First-principles data

formula	space group	theory	volume [Å³ per atom]	experimental value
Sc2Co5SnB2	P4/mbm	DFT-r2SCAN	11.8	-
TlPuO2(CO3)	P6_3/mmc	DFT-r2SCAN	15.0	-
TlTaTeO6	P312	DFT-r2SCAN	16.7	-
Pr3Co3Ga	Cmcm	DFT-r2SCAN	21.4	-
FrVOCl4	C2	r2SCAN+U+rVV10	27.3	-
Ag4AuZn	Amm2	DFT-r2SCAN	16.8	-
Na2LiMnAs2	Ibam	DFT-r2SCAN	20.7	-
La3YIn2	Pmc2_1	DFT-r2SCAN	31.8	-
Sc3Rh4P4	Immm	DFT-r2SCAN	14.9	-
CuHgSBr	Pmma	r2SCAN+rVV10	23.5	volume 23.77 Å³/atom (diffraction)
Ti3Si	Cmcm	DFT-r2SCAN	15.6	-
RbPO3	P2_1/c	DFT-r2SCAN	17.9	-
ordered CuTe0.25Se0.5S0.25	I-4	DFT-r2SCAN	20.4	-
Zr2OsPtSb2	I-42d	DFT-r2SCAN	21.4	-
Ni2SnTe	P-6m2	DFT-r2SCAN	17.4	-
Rh2HfIn	I4/mmm	DFT-r2SCAN	16.6	-